Computed values

GGA-PBEsol gives the 1:1:1 As/OH/Sb-terminated Si(111) surface (ε = +1.4%) (remark: counted from the hydrogen-terminated face) an added surface stress of 0.296 N/m. r²SCAN predicts that BaMgPF [P4/nmm] has a volume of 22 Å³/atom. r²SCAN predicts that orthorhombic Cs2Ag2GeS4 [Pccm] has a formation energy of -0.8 eV/atom. r²SCAN predicts that HoAl2 [Fd-3m] has a density of 6.12 g/cm³, an energy above competing phases of -93 meV/atom and a states at Fermi level of 0.65 per eV per atom. Experiment gives it a density of 6.095 g/cm³ (X-ray density). HSE gives monoclinic BeGeCl4 [P21/m] a calculated band gap of 4.2 eV. r²SCAN predicts that monoclinic Na4(O2)(OH)2 [Cm] has a density of 2.35 g/cm³, an energy above competing phases of 56 meV/atom and a cohesive energy of 3.32 eV/atom. r2SCAN+rVV10 predicts that monoclinic copper iron sulfide CuFe2S6 (010) [P21/c] has a surface energy of 1.0 J/m2. VASP (PBEsol with hybrid band edges) gives beryllium-doped BP with a dopant concentration of 10^19.6 cm⁻³, annealed at 600 °C after growth at 1100 °C, an anion share of 0.5 and a hydrogen partial pressure of 10^−1 bar (remark: in holes, at the solubility limit) a log10 of the doping limit per cm³ of 18.64. r²SCAN gives orthorhombic Tb2Ni2In intermetallic [Cmmm] a density of 8.99 g/cm³, an energy above competing phases of -36 meV/atom and a states at Fermi level of 0.54 per eV per atom. r2SCAN+rVV10 gives monoclinic potassium thallium oxide KTlO [C2/m] a volume of 23 Å³/atom. Experiment gives KTlO (C2/m) a volume of 23.41 Å³/atom (diffraction). r2SCAN+U, scaled to measurement gives ZnSO4 [Pnma] an energy of Mn²⁺'s emission from r2SCAN+U of 1.81 eV. r2SCAN+rVV10 predicts that tetragonal CdP2H4 [I-42d] has a net magnetic moment of 0.0 μB/atom.